Fe(OH)2 (space group No. 9) / r2SCAN+rVV10 / cell volume per atom: 7.8 Å³ per atom [experiment: Fe(OH)2 (Cmcm): volume 7.45 Å³/atom (diffraction)]
La2LuScO6 (space group P21/c) / HSE06 / formation energy: -3.63 eV per atom
half-Heusler NaMgP (space group F-43m) / HSEsol / calculated electronic band gap: 2.35 eV
CsAgI2 (space group P4/nmm) / HSE06 / cell volume per atom: 44.2 Å³ per atom
lithium zinc iridium oxide Li4ZnIrO6 (space group No. 8) / r2SCAN / crystallographic density D_x: 5.43 g/cm3 / energy relative to the most stable decomposition products: 67 meV/atom / cohesive energy of the solid: 4.28 eV per atom
CuAuI2 (space group Cmme) / r2SCAN / formation energy: -0.13 eV per atom
Fe(OH)3 (space group R3c) / r2SCAN / crystallographic density D_x: 3.24 g/cm3 / energy relative to the most stable decomposition products: 41 meV/atom / cohesive energy of the solid: 4.12 eV per atom [experiment: Fe(OH)3 (monoclinic, P21/c): density 3120 kg/m³; Fe(OH)3 (phase not stated): cohesive energy 3.9085 eV per atom (298 K)]
Fe-Co-Ir compound Fe2CoIr (space group No. 225) / r2SCAN / largest atomic magnetic moment: 3.27 μB / J_s: 2.12 T / absolute spin polarisation at the Fermi level: 59 % / energy by which FM order is favored over the best competing order: 137 meV per magnetic atom
nickel cobalt selenide NiCo2Se2 (space group No. 139) / r2SCAN / crystallographic density D_x: 5.49 g/cm3 / cohesive energy of the solid: 3.70 eV per atom / density of states at the Fermi energy: 0.785 per eV per atom
lithium silver iron oxide LiAgFe4O8 (space group No. 160) / r2SCAN / crystallographic density D_x: 5.09 g/cm3 / energy relative to the most stable decomposition products: 117 meV/atom / cohesive energy of the solid: 4.65 eV per atom / density of states at the Fermi energy: 0.04 per eV per atom
Ba3ReO2N3 (space group No. 12) / r2SCAN / crystallographic density D_x: 6.73 g/cm3 / energy relative to the most stable decomposition products: -102 meV/atom / cohesive energy of the solid: 5.46 eV per atom
copper cadmium hafnium selenide Cu2CdHfSe4 (space group No. 121) / r2SCAN / shear modulus: 16 GPa / Young's modulus: 44 GPa
sodium cobalt oxide NaCo3O6 (space group No. 8) / PBEsol / crystallographic density D_x: 4.33 g/cm3 / density of states at the Fermi energy: 0.78 per eV per atom
Si8SbAs (space group No. 160) / r2SCAN+rVV10 / crystallographic density D_x: 3.15 g/cm3 / energy relative to the most stable decomposition products: 48 meV/atom / cohesive energy of the solid: 4.41 eV per atom
OsO2 (space group P42/mnm) / PBEsol / net spin moment: 0.00 μ_B/atom
vanadium sulfide VS (space group No. 59) / r2SCAN+rVV10 / net spin moment: 0.00 μ_B/atom
cesium protactinium sulfide CsPaS3 (space group No. 166) / r2SCAN+rVV10 / formation energy: -1.80 eV per atom
Li-Mg-Sn-Bi compound Li5MgSnBi (space group No. 160) / r2SCAN with spin-orbit coupling / r2SCAN+SOC band gap: 0.00 eV
Li3Co2(PO4)(P2O7) (space group P1), element: Li / r2SCAN+U / mean binding energy of lithium in the compound: 4.80 eV per atom / average voltage for complete lithium deintercalation: 4.80 V / (V_filled − V_empty)/V_empty for Li insertion: 1.2 % / energy above the convex hull of competing phases for the host emptied of all lithium: 117 meV/atom / specific energy as a positive electrode material in lithium cells: 947 Wh/kg
cesium lutetium oxide CsLu3O5 (space group No. 62) / r2SCANh / calculated smallest direct band-gap energy E_g,dir: 5.04 eV / crystallographic density D_x: 8.11 g/cm3 / energy relative to the most stable decomposition products: 23 meV/atom
thallium niobium oxide TlNbO4 (space group No. 15) / r2SCAN / calculated electronic band gap: 2.14 eV
platinum bromide PtBr4 (space group No. 15) / HSE06 / calculated smallest direct band-gap energy E_g,dir: 1.90 eV
GaPoI (space group No. 160) / r2SCAN+rVV10 / formation energy: -0.37 eV per atom
cesium silver chloride CsAgCl3 (space group No. 221) / r2SCAN+rVV10 / net spin moment: 0.00 μ_B/atom
Li2PtO4H4(OH)2 (space group No. 5) / HSE06 / calculated electronic band gap: 4.10 eV
γ-LiBO2 / HSE06 / calculated electronic band gap: 9.21 eV [experiment: LiBO2 (P21/c): optical gap 7.56 eV (vacuum-UV transmission cutoff)]
KMnO4 (space group Pnma) / r2SCAN / crystallographic density D_x: 2.80 g/cm3 / energy relative to the most stable decomposition products: 9 meV/atom / cohesive energy of the solid: 4.13 eV per atom [experiment: density 2.703 g/cm³ (orthorhombic, H0_2), cohesive energy 2203.8 kJ/mol (enthalpy of atomisation at 298 K)]
lithium cadmium aluminum sulfide LiCd2AlS4 (space group No. 111) / HSEsol / net spin moment: 0.00 μ_B/atom
Bi2Hg3S2Cl8 (space group No. 12) / PBE / cell volume per atom: 28.6 Å³ per atom [experiment: volume 26.40 Å³/atom (293 K, diffraction)]
BaCuHSe (space group P4/nmm) / r2SCAN+rVV10 / net spin moment: 0.00 μ_B/atom
copper manganese oxide CuMn2O3 (space group No. 71) / r2SCAN / largest atomic magnetic moment: 3.86 μB / J_s: 0.00 T / absolute spin polarisation at the Fermi level: 0.0 % / energy by which FM order is favored over the best competing order: -32 meV per magnetic atom
Cr-Ni-Rh compound CrNiRh (space group No. 63) / r2SCAN / net spin moment: 0.00 μ_B/atom